Calculated properties

crystal & symmetry & system & method & result & measured \\
\hline
tetragonal Zr$_5$NiZn$_4$ & P4/mmm, tetragonal & - & DFT (r2SCAN) & a-axis lattice constant 3.292 Å; c lattice constant 16.54 Å; mass density 7.190 g/cm^3; ⟨d$_{NN}$⟩ 2.847 Å; closest atom–atom distance 2.793 Å & - \\
Pd3Pt2NiGe3 & Pm & Zn substituting for Pt (4-fold site), 1 in 8 & DFT (r2SCAN) & a-axis lattice constant 6.549 Å; unit-cell edge length b 3.483 Å; c lattice constant 6.639 Å; average of the 4 shortest interatomic distances from the doping site 2.615 Å; volume change per atom -0.212 % & - \\
cubic Y$_4$PtGa$_{12}$ & Im$\bar{3}$m, cubic & In substitutional on Ga (12-fold site), substitution level 1/24 & DFT (r2SCAN) & a-axis lattice constant 8.609 Å; average of the 12 shortest interatomic distances from the doping site 2.992 Å; volume change per atom 1.319 % & - \\
Mg2AgGa8 & Cmmm & Al substituting for Ga (site 3 of 3), 1 in 24 & DFT (r2SCAN) & a-axis lattice constant 5.769 Å; unit-cell edge length b 5.787 Å; c lattice constant 12.00 Å; average of the 10 shortest interatomic distances from the doping site 2.855 Å; volume change per atom -0.232 % & - \\
YbNiAl & P-62m & - & DFT (r2SCAN) & a-axis lattice constant 6.796 Å; c lattice constant 3.939 Å; mass density 8.179 g/cm^3; ⟨d$_{NN}$⟩ 2.665 Å; closest atom–atom distance 2.540 Å & a = 6.961, c = 3.774 Å (hexagonal ZrNiAl type, 300 K, powder XRD) \\
trigonal Sn$_2$PtS$_3$Se$_3$ & P3m1, trigonal & Ga substitutional on Sn (site 1 of 2), x_Ga = 25% & r2SCAN+D3(BJ) & a-axis lattice constant 3.669 Å; c lattice constant 17.19 Å; average of the 6 shortest interatomic distances from the doping site 2.551 Å; volume change per atom -3.271 % & - \\
hexagonal HfTiPd$_4$Al$_2$ & P$\bar{6}$m2, hexagonal & - & DFT (r2SCAN) & a-axis lattice constant 4.237 Å; c lattice constant 8.389 Å & - \\
WV2IrO8 & Imm2 & - & DFT (r2SCAN) & a-axis lattice constant 6.527 Å; unit-cell edge length b 6.606 Å; c lattice constant 5.866 Å & - \\
trigonal Zr$_2$VCN$_2$ & P3m1, trigonal & - & DFT (PBEsol) & a-axis lattice constant 3.161 Å; c lattice constant 7.550 Å & - \\
Hf2S2SeTe & P1 & - & r2SCAN+D3(BJ) & a-axis lattice constant 3.722 Å; unit-cell edge length b 6.466 Å; c lattice constant 13.17 Å & - \\
cubic BaSrMgIn & F$\bar{4}$3m, cubic & Ag substitutional on Mg, substitution level 1/8 & DFT (r2SCAN) & a-axis lattice constant 8.376 Å; average of the 8 shortest interatomic distances from the doping site 3.513 Å; volume change per atom -1.088 % & - \\
PtPdS4 & P21/c & I substituting for S (next to 2 Pd and 1 S), 6.25% I & r2SCAN+rVV10 & a-axis lattice constant 8.195 Å; unit-cell edge length b 5.446 Å; c lattice constant 5.564 Å; average of the 3 shortest interatomic distances from the doping site 2.704 Å; volume change per atom 5.643 % & - \\
L21 TiCu$_2$Al & - & Ga substitutional on Ti, x_Ga = 25% & DFT (r2SCAN) & a-axis lattice constant 5.980 Å; average of the 8 shortest interatomic distances from the doping site 2.558 Å; volume change per atom -0.047 % & - \\
tetragonal ScPt$_2$Zn & I$\bar{4}$m2, tetragonal & - & DFT (r2SCAN) & a-axis lattice constant 3.832 Å; c lattice constant 8.589 Å & - \\
cubic Ba$_6$Sr$_2$Pd & Fm$\bar{3}$m, cubic & - & DFT (r2SCAN) & a-axis lattice constant 12.84 Å & - \\
monoclinic SnSi$_4$ & C2/c, monoclinic & - & DFT (r2SCAN) & a-axis lattice constant 5.652 Å; unit-cell edge length b 28.49 Å; c lattice constant 3.993 Å & - \\